Simulation summary

CHGNet 0.3.0 (machine-learned potential) run on cubic VHf [Pm-3m] (remark: not the ground state) finished: incompressibility = 162 GPa
GGA-PBEsol run on monoclinic ordered CuIn0.5Al0.5O2 [P2/m] finished: atomic volume = 11.7 Å³/atom
GGA-PBE run on trigonal MgZn2O3 [P3m1], +3% biaxial strain in the (0001) plane, other dimensions held finished: average distance from each atom to its closest neighbor = 2.038 Å, smallest first-neighbour distance of magnesium = 2.033 Å, maximum first-shell bond length around magnesium = 2.036 Å
PET-MAD-S 1.6 (machine-learned potential) run on trigonal Li2CuN [P3m1] (remark: without LO-TO splitting) finished: top zone-centre optical mode = 726 1/cm
optB86b-vdW run on tetragonal NaMgAs [P4/nmm] finished: theoretical band-gap energy = 1.06 eV
r²SCAN run on trigonal Sn3S2Te [P-3m1] finished: theoretical band-gap energy = 0.00 eV
MACE-MPA-0 (machine-learned potential) run on tetragonal Re2MoO9 [P4/mmm] finished: minimum optical phonon frequency ω_min at the Γ point (imaginary modes negative) = -129.9 1/cm
GGA-PBE run on cubic V3Co20B6 [Fm-3m] finished: maximum site-projected spin moment = 0.980 μ_B
GGA-PBE run on rhombohedral ScBiAl2O6 [R32] (remark: doubtful: it includes the strain energy of another functional's geometry) finished: formation energy = -2.60 eV/atom
GGA-PBEsol run on orthorhombic TiIrO4 [Cmmm], -2% uniaxial strain along [001] finished: minimum optical phonon frequency ω_min at the Γ point (imaginary modes negative) = -98.59 1/cm
r²SCAN run on orthorhombic LuNbO4 [Cmmm] finished: CBM effective mass = 0.89 mₑ
r²SCAN+D3(BJ) run on hexagonal ordered GaTe0.5Se0.5 [P-6m2] finished: atomic volume = 27.5 Å³/atom
GGA-PBEsol run on trigonal HfZrTiSe6 [P3m1] finished: formation energy = -0.97 eV/atom
GGA-PBEsol run on SrMnCoAs2 [I-4m2], +0.8% biaxial strain in the (001) plane finished: lattice strain perpendicular to the (001) planes = -3.111 %
PET-OMAD-S+D3(BJ) (machine-learned potential) run on β-InSe [P63/mmc], -1.5% biaxial strain in the (0001) plane finished: strain-induced change in total energy = 3.110 meV per atom, ⟨σ∥⟩ (tension positive) = -1.235 GPa
GGA-PBEsol run on trigonal HfZrNbN3 [P-3m1] finished: electronic density of states near the Fermi level (within about 0.4 eV) = 0.386 states/eV per atom
r²SCAN run on hexagonal MgFBr [P63/mmc] finished: CBM effective mass = 0.39 mₑ
GGA-PBEsol run on orthorhombic Ge [Cmcm] finished: atomic volume = 24.6 Å³/atom; vs experiment: Ge (Fd-3m): volume 22.64 Å³/atom (298 K, diffraction)
MACE-MPA-0 (machine-learned potential) run on monoclinic MoP2 [C2/m], -2% uniaxial strain along [010] finished: atomic volume = 14.7 Å³/atom
GGA-PBEsol run on tetragonal ordered Sc0.25Ga0.5Al0.25N [P-42m], -0.5% biaxial strain in the (001) plane finished: lattice parameter a = 4.556 Å, lattice parameter c = 4.544 Å, crystallographic density Dx = 4.707 g/cm3, average distance from each atom to its closest neighbor = 1.940 Å, smallest first-neighbour distance of nitrogen = 1.908 Å, maximum first-shell bond length around nitrogen = 2.052 Å
LDA run on GeSb2S4, sheet (remark: doubtful: the gap is so narrow that the bands may be crossed or inverted) finished: theoretical direct band gap = 0.368 eV
GGA-PBE run on trigonal GaAl2 [P-3m1] finished: minimum optical phonon frequency ω_min at the Γ point (imaginary modes negative) = 62.83 1/cm
MACE-MPA-0 (machine-learned potential) run on orthorhombic GeZrO3 [Amm2] finished: formation energy = -2.43 eV/atom
PET-MAD-S 1.6 (machine-learned potential) run on alpha-GeTe [R3m] finished: second-order elastic constant C44 = 31.59 GPa, νH = 0.189, polycrystalline longitudinal sound velocity = 3.260 km/s, vt (polycrystal) = 2.018 km/s, Debye temperature from elastic constants = 218.6 K; vs experiment: Poisson's ratio 0.25 (rhombohedral, ceramic, 300 K, derived from ultrasonic sound velocities), longitudinal speed of sound 3.3 km/s (polycrystal, resonant ultrasound spectroscopy), transverse speed of sound 1.8 km/s (polycrystal, resonant ultrasound spectroscopy), Debye temperature 205 K (trigonal, distorted NaCl, calorimetric, 3-D Debye fit to heat capacity, 50 K to room temperature)